| Formula | Space group | System | Method | Remark | Result | expt. |
|---|---|---|---|---|---|---|
| CdZnSe2 | P-4m2 | - | rMGGAC | - | computed electronic band gap 2.1 eV | CdZnSe2 (alloy, F-43m): band gap 2.1 eV (experimental value quoted from Adachi's 2009 compilation) |
| Ge2ZrTiO8 | Imm2 | - | HISS | - | computed E$_g$ (direct) 4.323 eV | - |
| Sn$_5$Ge$_4$Si$_3$ | Cm | - | DFT-HSE06 | - | heat of formation 0.2 eV per atom | - |
| CsKSb$_2$STe$_2$Se | P1 | - | DFT-HSE06 | - | atomic volume 41 Å^3/atom | - |
| Mo$_2$RhCu | Pmmm | - | DFT-PBEsol | - | Voigt-Reuss-Hill Poisson ratio ν$_{VRH}$ 0.315; polycrystalline longitudinal sound velocity 6.161 km/s; isotropic aggregate V$_S$ 3.199 km/s; Θ$_D$ (elastic) 444.4 K | - |
| Fe$_5$Ni | P4/mmm | +1.5% [001] uniaxial strain | DFT-PBEsol | not the ground state | N(E) within ~0.2 eV of E$_F$ 0.904 states/eV per atom; electron spin polarization in an energy window around E$_F$ 8.92 %; maximum spin magnetic moment on a single atom 2.364 Bohr magnetons; energy relative to the unstrained structure 1.877 meV atom⁻¹; uniaxial stress (tension positive) 3.859 GPa | - |
| CdHgS$_2$ | P-4m2 | at p = 8 GPa | WC | - | computed electronic band gap 0.2 eV | - |
| HgBe3S3Se | R3m | -1% uniaxial strain along [11-20] | DFT-r2SCAN | without LO-TO splitting | highest phonon wavenumber at q = 0 (without LO–TO splitting) 647 cm⁻¹ | - |